Crystal & Space group & System & Theory & Calculated VBM–CBM gap [eV] & experimental value \\
\hline
Ni₅Pd & R32 & - & HSE06 & 0.00 & - \\
ordered GeS₀.₂₅Se₁.₇₅ & P3m1 & at the lattice parameters of Sn₄SSe₇ & HSE06 & 0.00 & - \\
Ga2O3 & R3m & -1% biaxial strain in the (0001) plane & PBEsol & 2.15 & unstrained Ga2O3 (beta, monoclinic, C2/m): band gap 4.6 eV (powder, 300 K, diffuse reflectance) \\
K2Li2SeTe & P4mm & - & HISS & 3.61 & - \\
W2Cu3Zn & P4/mmm & on the lattice of W2Ir3Zn & HISS & 0.00 & - \\
Ag2ZnSnTe4 & I-4 & +1.5% biaxial strain in the (001) plane & HSEsol & 0.83 & - \\
Nb4AsP3 & Pmm2 & -4.5% biaxial strain in the (001) plane & MS-PBEl & 0.00 & - \\
LiAs₃O₈ & C2/m & - & HSE06 & 3.46 & - \\